Simulation summary

## Co2TiSi in Fm-3m
PBEsol results
lattice constant a: 5.683 Å
experimental value: a = 5.744 Å (powder XRD)

## TmFeO3 in Pnma
HSE06 results
lattice constant a: 5.541 Å
cell length b: 7.566 Å
cell length c: 5.205 Å
experimental value: a = 5.576, b = 7.584, c = 5.251 Å (diffraction, on the paper's own axes)